With MACE-MPA-0 (machine-learned potential), we obtain for In₄PAs₂Sb [#6] ((001) plane strained biaxially by -1.5%) a V/N of 29.9 A^3/atom. Calculations on ordered Zn₀.₂₅Cd₀.₇₅S [#8] with PBE+D3(BJ) yield a V/N of 23.8 A^3/atom. In experiments on NaMnAs (P4/nmm), the volume is 20.87 Å³/atom (diffraction). Calculations on NaMnAs [#129] with DFT-PBE yield a V/N of 19.9 A^3/atom. Calculations on Zr₃SiO₄ [#44] with DFT-PBE yield a V/N of 13.0 A^3/atom. Measurements on LiCl (Fm-3m) find a volume of 17.00 Å³/atom (diffraction). Calculations on rock-salt LiCl [Fm-3m] with PET-OMat-S (machine-learned potential) yield a V/N of 17.0 A^3/atom. Calculations on Sn5Si6 [C2/c] (at 6 GPa) with DFT-PBE yield a V/N of 20.7 A^3/atom. Experimentally, MnPtGa (P63/mmc) has a volume of 15.08 Å³/atom (diffraction). With DFT-r2SCAN, we obtain for MnPtGa [F-43m] (remark: not the ground state) a V/N of 17.8 A^3/atom. With PBE+U, we obtain for Gd₂La₃Ir₂ [#15] a V/N of 29.5 A^3/atom. As measured, PbTiO3 (P4mm) has a volume of 12.68 Å³/atom (298 K, diffraction). With DFT-PBEsol, we obtain for tetragonal perovskite PbTiO₃ (remark: doubtful: it relaxed to a cell whose proportions differ from the given one's by over 8%) a V/N of 12.7 A^3/atom. Calculations on Ga₂AlInAsBi₃ [#8] (-1% strain applied along the [010] axis) with DFT-PBEsol yield a V/N of 30.6 A^3/atom. With DFT-PBEsol, we obtain for SrZrSi2 [Amm2] (-0.5% biaxial strain in the (001) plane) a V/N of 21.8 A^3/atom. With DFT-PBEsol, we obtain for Fe₂CoNi [#156] a V/N of 10.0 A^3/atom. Calculations on GaAlN2 [Pmn21] with PET-OMat-S (machine-learned potential) yield a V/N of 11.2 A^3/atom. Calculations on GeSi₂O₆ [#5] ((100) plane strained biaxially by +1.6%) with DFT-PBEsol yield a V/N of 13.4 A^3/atom. With PET-OMAD-S (machine-learned potential), we obtain for PbSnSSe [#160] (under an applied pressure of 3 GPa) a V/N of 24.7 A^3/atom. Measurements on unstrained SnSe2 (P-3m1) find a volume of 25.74 Å³/atom (diffraction). Calculations on 1T-SnSe₂ [#164] (+1.5% strain applied along the [11̄00] axis) with DFT (LDA) yield a V/N of 24.8 A^3/atom. With DFT-PBEsol, we obtain for Fe3SeO6 [R3] a V/N of 10.6 A^3/atom. With rev-vdW-DF2, we obtain for Lu₄Ti₃O₁₂ [#148] (under an applied pressure of 8 GPa) a V/N of 10.6 A^3/atom. With DFT-r2SCAN, we obtain for Cu₂FCl [#123] (under an applied pressure of 4 GPa) a V/N of 13.2 A^3/atom. Calculations on ordered NiSi₀.₂₅Ge₀.₇₅ [#31] with DFT-r2SCAN yield a V/N of 12.9 A^3/atom. Calculations on In₂GaPAs₂ [#71] (under an applied pressure of 2 GPa) with DFT-PBEsol yield a V/N of 20.1 A^3/atom. Experimentally, ZrRh (Pm-3m) has a volume of 17.24 Å³/atom (diffraction). With DFT-r2SCAN, we obtain for CsCl-type ZrRh a V/N of 17.7 A^3/atom. Experimentally, AlAs (F-43m) has a volume of 22.67 Å³/atom (diffraction). With LAK, we obtain for zinc-blende AlAs a V/N of 23.5 A^3/atom. With DFT-PBEsol, we obtain for TaMo₃CN [#8] a V/N of 12.4 A^3/atom. With DFT-PBEsol, we obtain for TaCrRu₂N₄ [#156] a V/N of 9.8 A^3/atom. As measured, unstrained K2CdSe2O6 (R-3m) has a volume of 16.14 Å³/atom (298 K, diffraction). With DFT-PBE, we obtain for K₂CdSe₂O₆ [#166] ((0001) plane strained biaxially by +0.5%) a V/N of 17.2 A^3/atom. With PET-OMat-S (machine-learned potential), we obtain for rock-salt VH a V/N of 7.7 A^3/atom. In the lab, Al2Au (Fm-3m) shows a volume of 18.00 Å³/atom (diffraction). Calculations on Al₂Au [#140] with PET-OMAD-S (machine-learned potential) yield a V/N of 17.1 A^3/atom. With DFT-PBE, we obtain for Sc2GaN3 [P-3m1] (-1.5% biaxial strain in the (0001) plane) a V/N of 10.7 A^3/atom. With DFT-PBEsol, we obtain for Sc₅In₂N₇ [#139] (under an applied pressure of 3 GPa) a V/N of 11.5 A^3/atom. Calculations on Pb₃Cd₃S₂Se₄ [#99] ((110) plane strained biaxially by +1.6%) with DFT-PBE yield a V/N of 26.9 A^3/atom. Calculations on LiSr₃IrO₆ [#167] ((0001) plane strained biaxially by +1%) with CHGNet 0.3.0 (machine-learned potential) yield a V/N of 14.2 A^3/atom.